Calculated properties

Crystal & Space group & System & Theory & Remark & Result & measured \\
\hline
FHLa2S2 & Ama2 & - & PET-MAD-S 1.6+D3(BJ) (machine-learned potential) & - & bulk modulus B 83 GPa & - \\
HfTa & Pm-3m & under biaxial strain of -2.25% in the (001) plane, other dimensions fixed & HSE06 & - & calculated band gap 0.00 eV & - \\
L10 FePt & P4/mmm & - & PBEsol+SOC & - & mean density of states in a window of roughly ±0.2 eV centred on EF 0.663 states/eV per atom; maximum atom-resolved spin moment 2.811 μB; largest absolute orbital contribution to an atom's magnetic moment 0.062 μB & ordered moment 2.8 μB (for Fe, by neutron diffraction, on a bulk sample) \\
AuS2Sc & R-3m & - & r²SCAN & - & average volume per atom 19.3 Å³/atom & - \\
Ag3Cd6SrZn & Amm2 & pressure: 4 GPa & HSE06 & - & average volume per atom 21.3 Å³/atom & - \\
S5Se3Sn2V2 & Pm & - & rev-vdW-DF2 & - & cell parameter a 6.439 Å; length of lattice vector b 3.498 Å; unit-cell parameter c 11.42 Å; ρ_calc 4.755 g/cc; mean NN distance 2.442 Å; lattice angle β of the conventional cell 91.19 degrees & - \\
Ag2NiSn & P3m1 & - & PET-OMat-S (machine-learned potential) & - & average volume per atom 18.1 Å³/atom & - \\
CTe2 & Pnma & - & HSE06+D3(BJ) & doubtful: it includes the strain energy of another functional's geometry & ΔEf 1.30 eV/atom & - \\
CoAg5Al & I4mm & - & PBEsol & - & ρ_calc 9.539 g/cc; mean NN distance 2.742 Å; cell parameter a 2.845 Å; unit-cell parameter c 26.89 Å; average nearest-neighbor distance at the 12-coordinate Ag site 2.823 Å & - \\
Al2CrMnRh4 & P4/mmm & - & r²SCAN & - & average volume per atom 13.5 Å³/atom & - \\
ordered GaSb0.5As0.5 & P-6m2 & - & PBEsol & - & ΔEf -0.01 eV/atom & - \\
Ti3GaC & Pm-3m & - & HSEsol+SOC & - & average volume per atom 13.8 Å³/atom & - \\
ZrB12 & Fm-3m & +1% biaxial strain in the (001) plane & PBEsol & - & average volume per atom 7.8 Å³/atom & unstrained ZrB12 (Fm-3m): volume 7.81 Å³/atom (140 K, diffraction) \\
Cs2LiMnI6 & P-3m1 & - & WC & - & ΔEf -1.48 eV/atom & - \\
BF2 & P2_1/c & - & PET-OMat-S+D3(BJ) (machine-learned potential) & - & average volume per atom 14.3 Å³/atom & volume 14.07 Å³/atom (diffraction) \\
ordered ZrS0.2Se1.8 & P3m1 & under biaxial strain of -1% in the (0001) plane & rVV10 & - & strain energy Es 2.091 meV/atom; mean in-plane stress (negative in compression) -1.323 GPa & - \\
Ni7Ta & I4/mmm & - & PBEsol & - & ΔEf -0.18 eV/atom & - \\
NiCO3 & R-3c & +2% uniaxial strain along [1-100] & LDA+U & not the ground state & magnetic moment per atom 0.40 μB/atom & - \\
CY & P-6m2 & - & SOGGA11 & - & mean density of states in a window of roughly ±0.2 eV centred on EF 1.089 states/eV per atom; mean magnitude of the group velocity on the Fermi surface 3.435 10⁵ m/s; energy relative to the Cmcm phase 367.3 meV/atom & - \\
Sn2GeSiN4 & I-4 & - & PET-OMAD-S (machine-learned potential) & without LO-TO splitting & highest optical phonon frequency at Γ 855 1/cm & - \\
AgHf2SbTi4 & Pm & - & PBEsol & - & ΔEf -0.20 eV/atom & - \\
Fe2S2SeTe & Pm & under biaxial strain of +2% in the (100) plane & MACE-MPA-0 (machine-learned potential) & - & strain energy Es 6.620 meV/atom; mean in-plane stress (negative in compression) 3.190 GPa & - \\
GaVO4 & Cmmm & - & HSE06 & - & ρ_calc 5.238 g/cc; mean NN distance 1.862 Å; cell parameter a 6.244 Å; length of lattice vector b 6.582 Å; unit-cell parameter c 2.849 Å; average nearest-neighbor distance at the 6-coordinate V site 1.859 Å & - \\
Hf2Co3Fe & R-3m & - & PBEsol+DMFT & - & max. long-lived d moment (PM state) 1.070 μB; largest instantaneous d-shell moment m_inst 2.014 μB; m*/m_band 1.834 & - \\